{"formula": "ZrPt5Ag2", "sg": "I4/mmm, no. 139", "case": "lattice fixed to that of ZrPt5Cu2", "xc": "r2SCAN meta-GGA", "electronic DOS in a window of about ±0.2 eV centered on the Fermi energy [states/eV per atom]": 0.442, "G_Hill [GPa]": 90.79, "E_Hill [GPa]": 248.1, "elastic modulus C11 [GPa]": 413.6, "elastic modulus C12 [GPa]": 202.6, "elastic modulus C13 [GPa]": 299.0}
{"formula": "defect chalcopyrite HgGa2Se4", "sg": "I-4", "case": "+3% uniaxial strain along [001]", "xc": "DFT-LDA", "calculated band gap E_g [eV]": 0.8, "measured": "unstrained HgGa2Se4 (I-4): band gap = 1.95 eV"}
{"formula": "Tl2Cu2ZrSe4", "sg": "C2/m", "xc": "SevenNet-0 (machine-learned potential)", "formation enthalpy [eV/atom]": -0.7}
{"formula": "Zr2V2C3N", "sg": "R-3m, no. 166", "xc": "TPSS", "calculated band gap E_g [eV]": 0.0}
{"formula": "Ba5ZnCd5", "sg": "Amm2, no. 38", "case": "under biaxial strain of +2% in the (001) plane", "xc": "HSE06 hybrid DFT", "volume [Å³ per atom]": 37}
{"formula": "Mg2Si2SbPAs2", "sg": "C2, no. 5", "case": "lattice fixed to that of Cd2Si2SbPAs2", "xc": "EV93", "calculated band gap E_g [eV]": 1.4}
{"formula": "NaBaCdSb", "sg": "P4/nmm", "xc": "DFT (PBEsol)", "a [Å]": 5.533, "c [Å]": 8.187, "mass per unit volume [g cm⁻³]": 5.228, "mean NN distance [Å]": 3.397}
{"formula": "PbZrN2", "sg": "R-3m, no. 166", "xc": "vdW-DF3-opt2", "calculated smallest valence-to-conduction band gap at the same k-point [eV]": 1.145}
{"formula": "Li2Ba2AsBi", "sg": "Amm2", "xc": "PET-OMAD-S (machine-learned potential)", "volume [Å³ per atom]": 29}
{"formula": "EuPt4Ag", "sg": "F-43m", "xc": "DFT (PBEsol)", "remark": "not the ground state", "lowest zone-centre optic mode frequency (negative when imaginary) [cm-1]": 60.58}
{"formula": "ZnTl2CdF6", "sg": "P4/mmm", "case": "at 3 GPa", "xc": "MS2", "calculated smallest valence-to-conduction band gap at the same k-point [eV]": 3.959}
{"formula": "CsCl-type TaRu", "xc": "r2SCAN meta-GGA", "remark": "doubtful: two programs disagree under PBEsol", "imaginary refractive index (193 nm)": 3.303}
{"formula": "Sc2ZnSb4", "sg": "P-4m2, no. 115", "case": "under biaxial strain of -1.6% in the (001) plane", "xc": "DFT (PBEsol)", "mean in-plane stress (negative in compression) [GPa]": -1.901}
{"formula": "LiCuZnHfS4", "sg": "P222, no. 16", "case": "-1% uniaxial deformation along [010]", "xc": "HLE16", "hole effective mass m_h* harmonically averaged over directions [m_e]": 2.240}
{"formula": "alpha-nitrogen", "sg": "Pa-3, no. 205", "case": "at 2 GPa", "xc": "SevenNet-l3i5+D3(BJ) (machine-learned potential)", "volume [Å³ per atom]": 17}
{"formula": "Ta2TiMo5", "sg": "I4/mmm, no. 139", "xc": "r2SCAN+SOC", "formation enthalpy [eV/atom]": -0.2}
{"formula": "In2Ga2NSb3", "sg": "P4mm, no. 99", "xc": "DFT (PBEsol)", "remark": "doubtful: the cells may differ in a second way, such as a distortion that only some of them made, so their differences needn't come from the stated change", "volume [Å³ per atom]": 23}
{"formula": "SrCaNI", "sg": "R3m", "xc": "PET-OMat-S (machine-learned potential)", "incompressibility [GPa]": 45}
{"formula": "Fe3Co3PdNi5", "sg": "Pmm2", "case": "at 16 GPa", "xc": "SOGGA", "electronic DOS in a window of about ±0.4 eV centered on the Fermi energy [states/eV per atom]": 0.836, "electron spin polarization in an energy window around E_F [%]": -42.36, "highest spin magnetic moment among all atomic sites [μ_B]": 2.751}
{"formula": "Ag3PtGa3Ge2", "sg": "P-62m, no. 189", "xc": "DFT (PBEsol)", "volume [Å³ per atom]": 17}
{"formula": "rutile VO2", "sg": "P42/mnm", "case": "-1.5% uniaxial strain along [110]", "xc": "BEEF-vdW", "calculated band gap E_g [eV]": 0.0, "measured": "unstrained VO2 (monoclinic, P21/c): band gap = 0.7 eV (low-temperature semiconducting phase)"}
{"formula": "Zr3HfCN3", "sg": "P4/mmm, no. 123", "xc": "DFT (PBEsol)", "electronic DOS in a window of about ±0.2 eV centered on the Fermi energy [states/eV per atom]": 0.291}
{"formula": "M-type LuTaO4", "sg": "C2/c", "case": "+0.5% biaxial strain in the (001) plane", "xc": "HSE06 hybrid DFT", "calculated band gap E_g [eV]": 5.7}
{"formula": "TaWCo9Cu", "sg": "R3m, no. 160", "xc": "DFT (PBEsol)", "electronic DOS in a window of about ±0.4 eV centered on the Fermi energy [states/eV per atom]": 1.074, "electron spin polarization in an energy window around E_F [%]": -44.50, "G_Hill [GPa]": 110.3, "E_Hill [GPa]": 289.4, "elastic modulus C11 [GPa]": 418.6, "elastic modulus C12 [GPa]": 197.1}